crystal & space group & case & functional & V/N [A^3/atom] & measured \\
\hline
Na2SiH6 & P-3m1 & - & r²SCAN & 9.4 & - \\
Li4InO2 & R-3m & - & r²SCAN & 11.7 & - \\
Ta3Mn2GaN & Fd-3m & - & r²SCAN & 13.7 & - \\
IrZn4 & C2/c & no spin & r²SCAN & 13.8 & - \\
Co2PtS3 & I4/mmm & - & r2SCAN+rVV10 & 15.3 & - \\
SrO2 & Pa-3 & - & r²SCAN & 15.9 & SrO2 (I4/mmm): volume 13.76 Å³/atom (diffraction) \\
ScTaO3S & P-1 & - & r2SCAN+rVV10 & 13.5 & - \\
Ti4Mn6AlGe & R-3m & - & r²SCAN & 14.5 & - \\